{"formula": "Tl2Y2PaS6", "sg": "C2/m", "xc": "HSE06", "calculated min. direct gap [eV]": 2.06}
{"formula": "Sr2Ti3O8", "sg": "#12", "xc": "HSE06", "calculated min. direct gap [eV]": 4.67, "calculated fundamental gap including spin–orbit effects [eV]": 4.49}
{"formula": "K3Bi2ScS6", "sg": "#12", "xc": "HSE06", "calculated min. direct gap [eV]": 2.66, "calculated fundamental gap including spin–orbit effects [eV]": 2.05, "calculated Eg^dir (with SOC) [eV]": 2.09}
{"formula": "Th(SO4)2·9H2O", "sg": "#11", "xc": "HSE06", "calculated min. direct gap [eV]": 7.46, "calculated fundamental gap including spin–orbit effects [eV]": 7.41, "calculated Eg^dir (with SOC) [eV]": 7.41}
{"formula": "PmTb2In3Te6", "sg": "#12", "xc": "HSE06", "remark": "4f levels left out", "calculated min. direct gap [eV]": 1.00}
{"formula": "Rb3Sc3TiS8", "sg": "R-3m", "xc": "HSE06", "calculated min. direct gap [eV]": 1.96, "calculated fundamental gap including spin–orbit effects [eV]": 1.93}
{"formula": "CdNiGa4O8", "sg": "#160", "xc": "r2SCAN+U", "calculated min. direct gap [eV]": 1.49}
{"formula": "C12H12N2O3S", "sg": "#2", "xc": "r2SCAN+rVV10", "calculated min. direct gap [eV]": 1.57}
{"formula": "BiCuF6", "sg": "Fm-3m", "xc": "HSE06", "calculated min. direct gap [eV]": 1.71, "calculated fundamental gap including spin–orbit effects [eV]": 1.63}
{"formula": "Rb2HfO3", "sg": "#63", "xc": "HSE06", "calculated min. direct gap [eV]": 5.08, "calculated fundamental gap including spin–orbit effects [eV]": 5.04, "calculated Eg^dir (with SOC) [eV]": 5.08}
{"formula": "KNiFe(PO4)2", "sg": "#14", "xc": "r2SCAN+U", "calculated min. direct gap [eV]": 2.61}
{"formula": "CsThTe2Br", "sg": "#11", "xc": "r2SCAN+rVV10", "calculated min. direct gap [eV]": 2.10, "calculated fundamental gap including spin–orbit effects [eV]": 1.80}
{"formula": "Ce2AmO6", "sg": "#164", "xc": "HSE06", "calculated min. direct gap [eV]": 1.66}
{"formula": "HoBiI6", "sg": "C2", "xc": "HSE06", "remark": "4f levels left out", "calculated min. direct gap [eV]": 3.68}
{"formula": "Ba3ZnIrO6", "sg": "#15", "xc": "HSE06", "calculated min. direct gap [eV]": 1.51}
{"formula": "K5La4Si4O16F", "sg": "#82", "xc": "HSE06", "calculated min. direct gap [eV]": 6.92, "calculated fundamental gap including spin–orbit effects [eV]": 6.88}
{"formula": "ReGaSi", "sg": "#129", "xc": "HSE06", "calculated min. direct gap [eV]": 1.29, "calculated fundamental gap including spin–orbit effects [eV]": 0.62, "calculated Eg^dir (with SOC) [eV]": 0.88}
{"formula": "Sr2CuCoN2", "sg": "#47", "xc": "HSE06", "calculated min. direct gap [eV]": 0.89}
{"formula": "C14H20Br2O2", "sg": "#14", "xc": "HSE06", "calculated min. direct gap [eV]": 4.33, "calculated fundamental gap including spin–orbit effects [eV]": 4.26}
{"formula": "C16H20N2O", "sg": "#5", "xc": "HSE06", "calculated min. direct gap [eV]": 4.50, "calculated fundamental gap including spin–orbit effects [eV]": 4.50}
{"formula": "C22H16F6N4O8S2U", "sg": "#2", "xc": "HSE06", "calculated min. direct gap [eV]": 3.23, "calculated fundamental gap including spin–orbit effects [eV]": 3.04, "calculated Eg^dir (with SOC) [eV]": 3.04}
{"formula": "Mg(VO)2(PO4)2·4H2O", "sg": "#87", "xc": "HSE06", "calculated min. direct gap [eV]": 4.04}
{"formula": "Ba3Sc2Ge4O14", "sg": "#5", "xc": "GW (G0W0 from r2SCAN)", "calculated min. direct gap [eV]": 5.49, "quasi-particle pole strength at the valence band top": 0.76, "spectral weight of the quasiparticle peak at the CBM": 0.84, "calculated fundamental gap including spin–orbit effects [eV]": 5.46, "calculated Eg^dir (with SOC) [eV]": 5.49}
{"formula": "Na2SrCdAs2", "sg": "#26", "xc": "HSE06", "calculated min. direct gap [eV]": 0.72, "calculated fundamental gap including spin–orbit effects [eV]": 0.66}
{"formula": "RbRa2IO6", "sg": "#148", "xc": "HSE06", "calculated min. direct gap [eV]": 4.75, "calculated fundamental gap including spin–orbit effects [eV]": 4.47, "calculated Eg^dir (with SOC) [eV]": 4.75}
{"formula": "C9H14CuF3O3S", "sg": "#2", "xc": "HSE06", "calculated min. direct gap [eV]": 5.68, "calculated fundamental gap including spin–orbit effects [eV]": 5.60}
{"formula": "Ge(SeO3)2", "sg": "Pa-3", "xc": "HSE06", "calculated min. direct gap [eV]": 5.19, "calculated fundamental gap including spin–orbit effects [eV]": 5.08, "measured": "Ge(SeO3)2 (P21/c): band gap 5.27 eV (powder, optical diffuse reflectance)"}
{"formula": "Rb(NH3)2Br", "sg": "#15", "xc": "HSE06", "calculated min. direct gap [eV]": 5.38, "calculated fundamental gap including spin–orbit effects [eV]": 5.30}
{"formula": "Cs2CrF6", "sg": "#225", "xc": "HSE06", "calculated min. direct gap [eV]": 3.33}
{"formula": "SrCaMgSbP", "sg": "#36", "xc": "HSE06", "calculated min. direct gap [eV]": 1.50, "calculated fundamental gap including spin–orbit effects [eV]": 1.36, "calculated Eg^dir (with SOC) [eV]": 1.46}
{"formula": "sodium ozonide (NaO3)", "sg": "#44", "xc": "HSE06", "calculated min. direct gap [eV]": 3.46}
{"formula": "K3Ce3ZrS8", "sg": "#166", "xc": "HSE06", "calculated min. direct gap [eV]": 2.61}